When As1 Na2 P1 S4 (space group P1, No. 1) is calculated with r²SCAN0, the calculated electronic band gap is 3.16 eV.
We ran MACE-MPA-0 (machine-learned potential) on NbGaPd2 (space group F222) (remark: doubtful: it relaxed to a cell whose proportions differ from the given one's by over 8%) and found that its average volume per atom is 15.8 Å³ per atom.
We ran GGA-PBEsol on intermetallic MgScHf (space group I4mm, No. 107) and found that its orientationally averaged ρλ figure of merit is 21.68 10⁻¹⁶ Ω m², its (ρλ)_ab is 18.39 10⁻¹⁶ Ω m², its c-axis resistivity scaling figure of merit (ρ_0λ) is 33.70 10⁻¹⁶ Ω m², its Hill-averaged Poisson ratio is 0.241, its polycrystalline longitudinal elastic wave velocity v_l is 4.367 km s⁻¹ and its shear sound speed (polycrystalline) is 2.552 km s⁻¹.
When LaAlGe (space group I41md) (on the lattice of LaNiGe) is calculated with PET-OMat-S (machine-learned potential) (remark: without LO-TO splitting), the top zone-centre optical mode is 411 cm⁻¹. Experimentally, unstrained LaAlGe (body-centred tetragonal, I41md) has a highest zone-centre phonon of 353 cm⁻¹ (single crystal, 300 K, polarised Raman).
We ran GGA-PBEsol on intermetallic Ru3Ni2Al5 (space group P2/m, No. 10) and found that its K_0 is 199 GPa.
When the lithium scandium tin oxide LiScSn2O6 (space group R3, No. 146) (fixed LiAlSn2O6 cell) is calculated with HSE, the calculated lowest direct band-gap energy E_dir is 5.039 eV.
We ran rev-vdW-DF2 on S2 Sb2 Se1 (space group R-3m, No. 166) and found that its ΔE_f is -0.27 eV per atom.
We ran r²SCAN on Pb1 S1 Se1 Sn1 (space group R3m, No. 160) ((0001) biaxial strain, ε = -1%) (remark: doubtful) and found that its c-axis length is 20.99 Å, its average nearest-neighbour interatomic distance is 2.953 Å, its shortest S nearest-neighbour distance is 2.915 Å, its maximum first-shell S–neighbour separation r_max is 2.986 Å and its perpendicular strain ε_⊥ along the (0001) normal is 1.028 %.
We ran PET-OMAD-S (machine-learned potential) on As1 B2 In3 Sb4 (space group R3m, No. 160) (remark: doubtful: the cell isn't fully relaxed) and found that its K_0 is 56 GPa.
When Cu2GeO3 (space group Cc) is calculated with r²SCAN (remark: without LO-TO splitting), the top zone-centre optical mode is 785 cm⁻¹.
We ran GGA-PBEsol on chalcopyrite MgSiAs2 (space group I-42d) (at 1 GPa) (remark: doubtful) and found that its ε(0) is 12.4.
We ran r²SCAN on the magnesium zinc oxide Mg3ZnO4 (space group Cmmm, No. 65) ((001) biaxial strain, ε = +2.4%) and found that its average volume per atom is 9.7 Å³ per atom.
We ran PET-OMat-S (machine-learned potential) on ZrTiCSe (space group R3m) (remark: without LO-TO splitting) and found that its top zone-centre optical mode is 545 cm⁻¹.
When Y2Rh6BC (space group Fm-3m) is calculated with GGA-PBEsol, the Hill-averaged Poisson ratio is 0.315, the polycrystalline longitudinal elastic wave velocity v_l is 5.862 km s⁻¹, the shear sound speed (polycrystalline) is 3.049 km s⁻¹ and the Θ_D (elastic) is 420.0 K.
When La3MgN (space group P4/mmm) is calculated with GGA-PBEsol, the (ρλ)_ab is 12.31 10⁻¹⁶ Ω m², the c-axis resistivity scaling figure of merit (ρ_0λ) is 17.38 10⁻¹⁶ Ω m², the Hill-averaged Poisson ratio is 0.247, the polycrystalline longitudinal elastic wave velocity v_l is 3.677 km s⁻¹, the shear sound speed (polycrystalline) is 2.132 km s⁻¹ and the Θ_D (elastic) is 238.1 K.
We ran PET-OMAD-S (machine-learned potential) on the hafnium tantalum boride HfTaB2 (space group Amm2, No. 38) and found that its ΔE_f is -0.84 eV per atom.
When CsIn2 (space group Imma) is calculated with r²SCAN, the lowest zone-centre optic mode frequency (negative when imaginary) is 31.55 cm⁻¹.
We ran GFN1-xTB (tight binding) on B4P3Sb (space group Amm2) (+0.75% uniaxial strain along [001]) and found that its average volume per atom is 13.2 Å³ per atom.
When the indium gallium aluminum phosphide In2GaAlP4 (space group P-4m2, No. 115) is calculated with r²SCAN0, the calculated lowest direct band-gap energy E_dir is 3.026 eV.
When Cd3 Hg1 S3 Se1 (space group R3m, No. 160) is calculated with PET-OMAD-S (machine-learned potential) (remark: without LO-TO splitting), the top zone-centre optical mode is 289 cm⁻¹.
When Co2HfSi2 (space group I4/mmm) (-0.75% biaxial strain in the (100) plane) is calculated with r²SCAN, the c-axis length is 9.483 Å, the density is 9.042 g cm⁻³, the average nearest-neighbour interatomic distance is 2.337 Å, the shortest Co nearest-neighbour distance is 2.207 Å, the maximum first-shell Co–neighbour separation r_max is 2.217 Å and the perpendicular strain ε_⊥ along the (100) normal is 0.592 %.
We ran GGA-PBEsol on NaSrP (space group P4/nmm) and found that its lowest zone-centre optic mode frequency (negative when imaginary) is 61.22 cm⁻¹.
We ran r²SCAN on intermetallic Sc3Ru2Pt (space group Cmmm, No. 65) (fixed Sc3Ru2Ni cell) and found that its N(E) within ~0.2 eV of E_F is 0.398 states/eV per atom, its Drude plasma energy ħω_p averaged over directions is 5.663 eV and its orientationally averaged ρλ figure of merit is 11.41 10⁻¹⁶ Ω m².
When LaRuGe (space group P4/nmm) is calculated with vdW-DF3-opt2, the N(E) within ~0.4 eV of E_F is 0.718 states/eV per atom.
When bismuth antimonate (space group Cmc21, No. 36) is calculated with GGA-PBEsol, the Θ_D (elastic) is 383.8 K.
When As1 Cd2 Cl1 (space group I-42d, No. 122) is calculated with r²SCAN, the ΔE_f is -0.59 eV per atom.
We ran PET-OMAD-S (machine-learned potential) on the scandium tungsten selenide Sc3W2Se (space group Immm, No. 71) and found that its ΔE_f is 0.13 eV per atom.
When Ba2Sb2Se5 (space group P21/c) is calculated with r²SCAN+D3(BJ), the electron effective mass is 0.51 m_0.
When As1 La6 P3 Se2 (space group C2, No. 5) ((100) biaxial strain, ε = +0.8%) is calculated with GGA-PBEsol, the lowest zone-centre optic mode frequency (negative when imaginary) is 89.22 cm⁻¹.
When 15R-silicon carbide (pressure: 10 GPa) is calculated with MEAM (force field), the average volume per atom is 9.9 Å³ per atom. Experiment gives SiC (P3m1) at ambient pressure a volume of 10.33 Å³/atom (diffraction).
When intermetallic CaZnAl2 (space group R-3m, No. 166) is calculated with r²SCAN+D3(BJ)+SOC, the ΔE_f is -0.17 eV per atom.
When As2 La6 P1 Sb3 (space group C2/m, No. 12) is calculated with GGA-PBEsol, the average volume per atom is 30.6 Å³ per atom.